PET-OMAD-S (machine-learned potential) run on Ga₃Ta₃B (Imm2) finished: atomic volume = 14.5 Å³ per atom
HSE06 hybrid DFT run on α-cristobalite SiO₂, -0.5% biaxial strain in the (001) plane finished: atomic volume = 15.1 Å³ per atom; vs measured: unstrained SiO2 (P41212): volume 14.40 Å³/atom (338 K, diffraction)
PET-MAD-S 1.6 (machine-learned potential) run on GaInAl₂AsSb₃ (Amm2) finished: ΔEf = -0.25 eV per atom
r2SCAN meta-GGA run on BiZrSe (Immm) finished: atomic volume = 25.1 Å³ per atom
HSEsol run on PdPtTa₂ (Cmmm), +1.5% biaxial strain in the (001) plane finished: minimum optical phonon frequency ω_min at the Γ point (imaginary modes negative) = 56.23 1/cm
PET-OMat-S (machine-learned potential) run on MoP₂ (Cmc2₁), -0.5% uniaxial strain along [100] (remark: without LO-TO splitting) finished: highest-frequency Γ mode without LO–TO splitting = 499 1/cm
HSE06 hybrid DFT run on RhRuP (F4̄3m) finished: theoretical band gap = 0.00 eV
r2SCAN meta-GGA run on 211 MAX phase AlV₂C, -1% biaxial strain in the (10-10) plane finished: electron-phonon interaction constant lambda = 0.333, conduction-electron mean free path at 300 K = 7.301 nm